DFT results

Task: estimate the DFT-PBE result for tetragonal Sr2InTaO6 (P4/mmm).
Answer: formation energy -2.6 eV per atom

Task: estimate the DFT-HSE06 result for tetragonal B12PbGe (P4/mmm).
Answer: calculated energy band gap 1.0 eV

Q: What does MACE-MPA-0 (machine-learned potential) give for trigonal RuPdIrSi6 (P3m1)?
A: The minimum optical phonon frequency ω_min at the Γ point (imaginary modes negative) is 30.17 1/cm.

Q: What does HSE06@PBE give for trigonal MgZn3O4 (P3m1) (-3% biaxial strain in the (0001) plane)?
A: The calculated lowest direct bandgap is 2.801 eV.
Experiment gives Mg0.25Zn0.75O (alloy, wurtzite, P63mc) a band gap of 3.8 eV (film, 300 K, optical absorption).

Q: What does optB88-vdW give for Mn2FeNi (P4/mmm)?
A: The net magnetization is 1.9 μ_B/atom.

Task: estimate the rVV10 result for W2Mo2Se7Te (Cm) (+1.5% biaxial strain in the (100) plane).
Answer: total energy per atom referenced to zero strain 5.579 meV per atom and average in-plane stress (σ_xx + σ_yy)/2 (tensile > 0) 2.660 GPa

Task: estimate the PBE+D3(BJ) result for Ru2Cl5Br (Amm2) (-3% biaxial strain in the (001) plane).
Answer: cell volume per atom 22 Å³/atom

Q: What does DFT-PBEsol give for monoclinic HfZrO4 (P21/m) (+0.5% uniaxial strain along [100])?
A: The total energy per atom referenced to zero strain is 0.190 meV per atom and the longitudinal stress in uniaxial tension (+) or compression (−) is 1.513 GPa.